First-principles data

crystal & symmetry & system & method & remark & cell volume per atom [A^3/atom] & experiment \\
\hline
CoCu₃Ni₄ & P4/mmm & - & EAM (force field) & - & 11.3 & - \\
C₁₈H₁₄N₂S₄ & P2₁/c & (100) biaxial strain, ε = -1% & PET-OMAD-S+D3(BJ) (machine-learned potential) & - & 10.4 & unstrained C18H14N2S4 (P21/c): volume = 11.28 Å³/atom (295 K, diffraction) \\
Y₃Co₇Au₂ & R-3m & - & HSE06 & doubtful & 17.2 & - \\
Mo₃Se₂Te₄ & P-6m2 & - & r²SCAN+rVV10 & - & 24.7 & - \\
In₂Al₄As₅Sb & P3m1 & - & PBEsol & - & 25.6 & - \\
GeSiO₄ & I4₁md & (001) biaxial strain, ε = +1.5% & rigid-ion Morse (force field) & - & 9.1 & - \\
Mg₃Y₂Lu₂Co₂ & C2/m & ordered C2/m structure with 42% unlike-atom pairs & PET-OMat-S (machine-learned potential) & - & 23.3 & - \\
Ru₃Ni₂Cu & P4mm & (001) biaxial strain, ε = -2.25% & PBEsol & - & 12.0 & - \\
Rb₂AgAsF₆ & Fm-3m & - & MACE-MPA-0 (machine-learned potential) & - & 18.7 & - \\
AuScBrI₃ & P1 & - & PET-OMat-S+D3(BJ) (machine-learned potential) & - & 37.5 & - \\
AuCu₃Sn₄ & C2/m & (100) biaxial strain, ε = -2.4% & PBEsol & - & 18.8 & - \\
Mn3Pt7 & C2/m & spins ferromagnetic & r2SCAN & - & 15.0 & - \\